Calculated properties

r2SCAN+D4 gives cuprostibite (Cu2Sb) a volume of 15.9 Å^3/atom. In the lab, it shows a volume of 16.28 Å³/atom (diffraction).

MS2 predicts that gamma-CuI (space group F-43m) has a Γ-point TO mode frequency of 134 cm^-1. In experiments on CuI (F-43m), the zone-centre TO phonon is 126 cm⁻¹ (zincblende, k = 0).

vdW-DF2 predicts that NaAlGe (space group P4/nmm) has a unit-cell parameter a of 4.270 angstrom and a unit cell dimension c of 7.498 angstrom. Experiment gives it a = 4.164, c = 7.427 Å (diffraction).

optB86b-vdW predicts that Mo2N (space group I41/amd) has an isotropic modulus of rigidity of 98.7 GPa, a polycrystalline elastic modulus E of 268 GPa, an isotropic Poisson ratio ν of 0.357, an elastic tensor component C11 of 571 GPa, an elastic tensor component C12 of 150 GPa and an elastic tensor component C13 of 243 GPa. When Mo2N (fcc, Fm-3m) is measured, the Young's modulus is 401 GPa (film, nanoindentation).

G0W0@PBE predicts that defect chalcopyrite HgIn2Te4 (r2SCAN+rVV10 optimized structure) has a computed band gap E_g of 1.23 eV. Experiment gives it a band gap of 0.86 eV.

GGA-PBE gives layered perovskite Sr2RuO4 (space group I4/mmm) an incompressibility of 136 GPa.

r²SCAN predicts that Cs2HgSn3Se8 (space group P212121) has a volume of 35.3 Å^3/atom. In experiments on Cs2HgSn3Se8 (P212121), the volume is 33.20 Å³/atom (293 K, diffraction).

PBE0 gives Bi3O4Cl (space group C2/c) a computed E_g (direct) of 4.39 eV.